Compound	Symmetry	Method	Atomic volume [Å3/atom]	measured
Y2O3	Pbcn	MACE-MPA-0 (machine-learned potential)	14	Y2O3 (Ia-3): volume 14.87 Å³/atom (diffraction)